{"formula": "cotunnite (PbCl2)", "sg": "Pnma", "experiment": "a = 7.608, b = 4.525, c = 9.03 Å (diffraction, on the paper's own axes)", "xc": "AM05", "length of lattice vector a [Å]": 7.685, "b lattice parameter [Å]": 4.516, "lattice constant c [Å]": 9.323}